DFT results

Formula & Space group & Case & Theory & Remark & Result & experimental value \\
\hline
monoclinic MgTiSiO$_5$ & Cc & - & r2SCAN & - & volume 11.1 A^3/atom & - \\
InGaAl2N4 & I-42m & -1.2% biaxial strain in the (001) plane & PBEsol & - & total energy per atom referenced to zero strain 2.641 meV atom⁻¹; direction-averaged in-plane stress σ$_{ip}$ (positive for tension) -2.848 GPa & - \\
orthorhombic strontium phosphide (Sr$_2$P) & Pnnm & - & HSE12s & - & D(E) averaged from about 0.2 eV below to about 0.2 eV above E$_F$ 0.806 states/eV per atom & - \\
tetragonal La-Ag-Zn compound LaAg$_4$Zn$_2$ & I4/mmm & - & PBEsol & - & formation energy from the elements -0.21 eV per atom & - \\
monoclinic zirconium tin selenide (ZrSn$_3$Se$_8$) & P2/m & - & rev-vdW-DF2 & doubtful: it includes the strain energy of another functional's geometry & formation energy from the elements -0.54 eV per atom & - \\
tetragonal lanthanum iron germanide (LaFe$_2$Ge$_2$) & I4/mmm & - & r2SCAN & - & lowest optical-branch frequency at the BZ center (negative for an imaginary mode) 107.8 1/cm & - \\
rhombohedral yttrium chromium nitride (Y$_2$CrN) & R$\bar{3}$m & - & HSE06 & - & D(E) averaged from about 0.2 eV below to about 0.2 eV above E$_F$ 0.311 states/eV per atom; spin polarisation in the vicinity of the Fermi level 15.03 %; polycrystalline shear modulus in the Voigt-Reuss-Hill approximation 41.53 GPa; Young's modulus (Voigt–Reuss–Hill average) 103.0 GPa; elastic stiffness c11 164.5 GPa; elastic stiffness c12 44.12 GPa & - \\
rock-salt SrSe & Fm$\bar{3}$m & - & r2SCAN & - & volume 30.9 A^3/atom & volume = 30.23 Å³/atom (diffraction) \\
BaIn4Bi2 & C2/m & - & WC & - & formation energy from the elements -0.28 eV per atom & - \\
tetragonal Al$_2$CO & P$\bar{4}$m2 & - & revM11 & - & computed smallest valence-to-conduction band gap at the same k-point 7.651 eV & - \\
orthorhombic Cs$_2$CdSeS & Ima2 & - & MACE-MPA-0 (machine-learned potential) & - & formation energy from the elements -1.02 eV per atom & - \\
MgAuIn & F-43m & - & PBEsol & without LO-TO splitting & ω$_{max}$(Γ) 208 1/cm & - \\